Calculated properties

r2SCAN+rVV10 predicts that C₈H₂₀N₂O₄ (No. 2) has a me* of 14.00 mₑ.
r2SCAN meta-GGA predicts that Nd₇Co₆Al₇ (No. 127) has a Fermi-level DOS projected onto Nd 5d orbitals (per eV per Nd atom) of 0.44, a Fermi-level DOS projected onto Co 3d orbitals (per eV per Co atom) of 0.49 and a Fermi-level DOS projected onto Al 3p orbitals (per eV per Al atom) of 0.22.
r2SCAN meta-GGA gives TiV₂B₂ (No. 127) a shear modulus G of 179 GPa, an elastic modulus (E) of 427 GPa, a ν of 0.20, a mass per unit volume of 5.51 g/cm^3, a bulk modulus B of 234 GPa and a universal anisotropic index of 0.10.
r2SCAN meta-GGA gives PtAlO₂ (No. 166) a shear modulus G of 123 GPa, an elastic modulus (E) of 315 GPa, a ν of 0.28, a mass per unit volume of 10.2 g/cm^3, a bulk modulus B of 233 GPa and a universal anisotropic index of 1.4.
r2SCAN meta-GGA predicts that Ca₂NiRh₃Ge₄ (No. 115) has a shortest Ni–Ge distance of 2.43 Å, a shortest Rh–Ge distance of 2.43 Å and a shortest Ca–Rh distance of 3.18 Å.
r2SCAN meta-GGA gives Cs₄K₂CuSi₂O₈ (No. 136) a conduction-band effective mass along c of 15 mₑ.
r2SCAN+rVV10 predicts that Sn₃Se (No. 25) has a hyperbolic spectral bandwidth Δ(ħω) of 0.00 eV and an avg. Im ε_inter for λ from 800 to 2500 nm of 34.
r2SCAN+rVV10 gives C18H12N4 (P-1) a Bader partial charge averaged over C sites of 0.24 e, a Bader partial charge averaged over H sites of 0.07 e and a Bader partial charge averaged over N sites of -1.27 e.
r2SCAN+rVV10 predicts that Na₃NdHo₂Se₆ (No. 12) has an electron density-of-states effective mass of 1.3 mₑ, an effective density of states at the conduction band edge at 300 K of 3.7e+19 per cm³, an energy separation to the next conduction band of 0.41 eV, an effective mass of a hole (m*h) of 0.84 mₑ, a density of states effective mass of holes of 1.5 mₑ and an effective valence band density of states (300 K) of 4.7e+19 per cm³.
r2SCAN+rVV10 predicts that KAgTiTe₃ (No. 11) has an average Bader volume of K of 21.6 Å3, an average Bader volume of Ag of 20.8 Å3, an average Bader volume of Ti of 11.3 Å3 and an average Bader volume of Te of 39.7 Å3.
r2SCAN meta-GGA gives zinc hexafluorozirconate (ZnZrF₆) (No. 148) a conduction-band effective mass parallel to the ab plane of 4.8 mₑ and a conduction-band effective mass along c of 5.6 mₑ.
r2SCAN meta-GGA predicts that Zr₄Ir₇Ga₆ (No. 229) has an average Bader volume of Zr of 13.0 Å3, an average Bader volume of Ir of 20.3 Å3 and an average Bader volume of Ga of 13.3 Å3.
r2SCAN meta-GGA predicts that La2Rh3InAs4 (P-4m2) has a Fermi-level DOS projected onto As 4p orbitals (per eV per As atom) of 0.23.
r2SCAN meta-GGA predicts that CsAgTc₂O₈ (No. 12) has a b-axis electron effective mass of 3.9 mₑ, a conduction-band effective mass at 7° from the a axis of 4.0 mₑ and an electron effective mass in a direction tilted 7 degrees from the perpendicular to the ab plane of 7.8 mₑ.
r2SCAN meta-GGA gives Zr₄IrAg (No. 123) a Fermi-level DOS projected onto Zr 4d orbitals (per eV per Zr atom) of 0.52, a Fermi-level DOS projected onto Ir 5d orbitals (per eV per Ir atom) of 0.77 and a Fermi-level DOS projected onto Ag 4d orbitals (per eV per Ag atom) of 0.053.
r2SCAN+U gives CaGe2VO7 (C2) a volume of 12.1 Å^3/atom.
r2SCAN meta-GGA gives BaCo12B6 (R-3m) a ρλ along the worst axis of 30.1 ×10⁻¹⁶ Ω m² and a current spin polarization of 78 %.
HSE06 hybrid DFT gives AgCoRuF₆ (No. 163) a maximum absolute local magnetic moment on Co (atomic-sphere integration) of 2.67 μB and a maximum absolute local magnetic moment on Ru (atomic-sphere integration) of 0.67 μB.
r2SCAN meta-GGA predicts that Sc5MgCu4 (P4/mmm) has a Mg-site Vzz of -0.58 ×10²¹ V/m², an EFG asymmetry parameter η at the Mg site of 0.00, a Mg quadrupolar coupling constant CQ (absolute value) of 2.81 MHz and a highest ν_NQR(Mg) of 0.842 MHz.
r2SCAN with spin–orbit coupling predicts that Bi₂CuVO₇ (No. 2) has a valence-band spin splitting of 0.00 meV, a valence-band spin-splitting coefficient α of 0.00 eV Å, a spin splitting of the conduction band of 0.00 meV and a conduction-band spin-splitting coefficient α of 0.00 eV Å.
r2SCAN+rVV10 shifted to the HSE06 gap predicts that TlSbH2Cl8 (P-1) has a long-wavelength index of refraction of 1.80, an electronic part of the relative permittivity (εel) of 3.26, a refractive index at a wavelength of 589 nm of 1.85, a double refraction at long wavelengths of 0.078, a 589 nm birefringence of 0.083 and an Abbe value of 20.
r2SCAN meta-GGA gives ZnCrPuO6 (P-31c) a magnetization M of 0.44 μ_B/atom.
r2SCAN+U gives perovskite TlCrO₃ a maximum spin moment within an atomic sphere of 2.41 μB, an average spin splitting in the highest 1 eV of occupied states of 0.022 eV, an average spin splitting in the lowest 1 eV of unoccupied states of 0.025 eV and a ΔE (lowest non-altermagnetic order minus lowest altermagnetic order) of 3.6 meV per magnetic atom. When TlCrO3 (Pnma) is measured, the ordered moment is 2.46 μB (for Cr, at 1.5 K, by neutron diffraction, on a polycrystal).
r2SCAN meta-GGA predicts that Ca₃RuO₆ (No. 148) has a shear modulus G of 44.8 GPa, an elastic modulus (E) of 119 GPa, a ν of 0.33, a mass per unit volume of 3.86 g/cm^3, a bulk modulus B of 114 GPa and a universal anisotropic index of 0.36.
r2SCAN meta-GGA gives double perovskite Sr₂DySbO₆ (remark: 4f levels left out) a calculated direct gap Eg^dir of 4.78 eV, a calculated band gap with SOC of 4.72 eV and a calculated lowest direct bandgap including spin-orbit interaction of 4.78 eV.
r2SCAN meta-GGA gives ordered La₄Sn₀.₅Ge₂.₅ (No. 82) (remark: metallic, and in good metals electrons carry most of the heat) a Pugh ratio (K/G) of 1.72, a longitudinal speed of sound of 3.80 km/s, a transverse wave speed cT of 2.18 km/s, an average speed of sound of 2.42 km/s, a θD of 231 K and an amorphous limit of the lattice thermal conductivity of 0.47 W m⁻¹ K⁻¹.
r2SCAN meta-GGA gives KCa2Ta3O10 (P4/mmm) a cohesion energy calculated with SO coupling of 6.63 eV per atom.
r2SCAN meta-GGA gives LaNi2BiAs (P4/nmm) a per-atom electron population of the occupied Bi(6s) states of 1.6, a DOS-weighted average of E − EF over occupied Bi 6s states of -11.59 eV, a per-atom electron population of the occupied Bi(6p) states of 3.6, a DOS-weighted average of E − EF over occupied Bi 6p states of -3.49 eV, a per-atom electron population of the occupied As(4s) states of 1.6 and a DOS-weighted average of E − EF over occupied As 4s states of -11.54 eV.
r2SCAN meta-GGA gives TlAlSiO₄ (No. 62) an energy separation ΔE to the next valence band of 0.00 eV.
r2SCAN meta-GGA predicts that chromium titanium aluminum carbide (TiCr₂AlC₂) (No. 194) has a maximum spin moment within an atomic sphere of 1.56 μB and a ΔE (lowest non-altermagnetic order minus lowest altermagnetic order) of -72 meV per magnetic atom.
r2SCAN meta-GGA gives BaMg₈Zn₄ (No. 139) an average Bader volume of Ba of 28.9 Å3, an average Bader volume of Mg of 11.3 Å3 and an average Bader volume of Zn of 37.1 Å3.
r2SCAN meta-GGA predicts that La₂Au₂Zn (No. 127) has a density of states at the Fermi level of 0.81 per eV per atom.